rhombohedral In₂O₃ by DFT (PBEsol) → calculated Eg (direct) 1.141 eV [measured: In2O3 (cubic bixbyite, Ia-3): band gap 2.7 eV (single crystal, photoemission)]
Cs₂AgSbCl₆ double perovskite by LAK → calculated Eg (direct) 2.906 eV
high quartz (SiO₂), (101̄0) in-plane biaxial strain of +3%, no out-of-plane cell relaxation by DFT (PBEsol) → calculated Eg (direct) 5.348 eV [measured: unstrained SiO2 (P42/mnm): optical gap 8.75 eV (single crystal, 290 K, optical absorption threshold)]
trigonal GaAlAs₂ (space group P3m1) by HSE06@PBE → calculated Eg (direct) 1.464 eV